We ran DFT (r2SCAN) on the (021) surface of MgGeO3 in Pbca and found that its ionization energy is 7.30 eV.

When tetragonal Ga<sub>2</sub>GeS in I-42d, no. 122 is calculated with ensemble Monte Carlo (on r²SCAN's valleys corrected by HSE06), the mean velocity of electrons over their first 50 nm at 100 kV/cm is 4.52 10⁷ cm/s and the drift velocity of electrons at 100 kV/cm is 0.90 10⁷ cm/s.

We ran DFT (r2SCAN) on tetragonal AgIn<sub>5</sub>Te<sub>8</sub> in P-42m, no. 111 and found that its lattice thermal conductivity along a at 300 K by the Boltzmann equation in r2SCAN is 2.29 W/(m K), its lattice thermal conductivity along b at 300 K by the Boltzmann equation in r2SCAN is 2.29 W/(m K), its lattice thermal conductivity along c at 300 K by the Boltzmann equation in r2SCAN is 1.20 W/(m K), its free path beyond which half of the heat is carried at 300 K by the Boltzmann equation in r2SCAN is 50.0 nm, its mean lattice thermal conductivity with one isotope of each element at 300 K by the Boltzmann equation in r2SCAN is 1.94 W/(m K) and its share of the heat-carrying phonons' scattering that is by four-phonon collisions at 300 K by the Boltzmann equation in r2SCAN is 16.6 %. When AgIn5Te8 (P-42m) is measured, the thermal conductivity is 1.08 W/(m K) (polycrystal, 295 K, laser flash).

When Ta3Cu2 in I4/mmm is calculated with DFT-PBEsol, the phonon-limited resistivity at 300 K along the best direction, with spin-orbit coupling is 18.27 μΩ cm, the ratio of the highest to the lowest resistivity by direction, with spin-orbit coupling is 3.02, the phonon-limited resistivity at 77 K by Ziman's formula, with spin-orbit coupling is 4.00 μΩ cm, the rise of the phonon-limited resistivity with temperature at 300 K, with spin-orbit coupling is 0.355 % per K, the Drude lifetime of the electrons at 300 K, with spin-orbit coupling is 9.9 fs and the plasma energy in PBEsol, with spin-orbit coupling is 4.59 eV.

We ran PBEsol-1/2 on chalcopyrite MgSnAs<sub>2</sub> and found that its excess of the least direct gap over the band gap in PBEsol-1/2 is 0.00 eV.

We ran DFT (r2SCAN) on CaAg2S2 in P-3m1 and found that its calculated band gap is 1.28 eV.

We ran perturbation theory (r²SCAN+U) on triclinic PbCuAsO<sub>4</sub> in P-1, no. 2 and found that its electronic permittivity, as AMSET was given it is 4.3.

When monoclinic Zn<sub>2</sub>Al<sub>2</sub>S<sub>5</sub> in C2, no. 5 is calculated with DD-r²SCANH with spin-orbit coupling, the calculated band gap is 4.76 eV.

We ran r²SCAN+rVV10 on the (110) surface of tetragonal CuMg<sub>2</sub>InS<sub>4</sub> in I-42m, no. 121 and found that its surface energy is 0.72 J/m².

When monoclinic Cu<sub>2</sub>SiSe<sub>3</sub> in Cc, no. 9 is calculated with r²SCANh, the magnetic moment is 0.00 μB per atom.

When InNbO4 in P2/c is calculated with r²SCAN+rVV10, the formation energy is -2.56 eV per atom.

When Ti3NiAl2O in Fd-3m is calculated with linear response in r²SCAN, the electron-phonon coupling λ is 0.40.

We ran r²SCAN with the coupling to phonons on orthorhombic SrCoAl<sub>4</sub> in Pmma, no. 51 and found that its Sommerfeld coefficient γ in r2SCAN is 6.66 mJ/(mol K²).

When the (110) surface of tetragonal AgPd<sub>3</sub>S<sub>4</sub> in P4<sub>2</sub>/m, no. 84 is calculated with r²SCAN+rVV10, the work function is 5.71 eV.

We ran DFT (r2SCAN) on PbNd2Si2Se8 in No. 9 and found that its electronic permittivity is 7.22.

We ran DFT (r2SCAN) on tetragonal CaRh<sub>4</sub>Ge<sub>2</sub> in P4<sub>2</sub>/mnm, no. 136 and found that its shear modulus is 61 GPa and its Young's modulus is 163 GPa.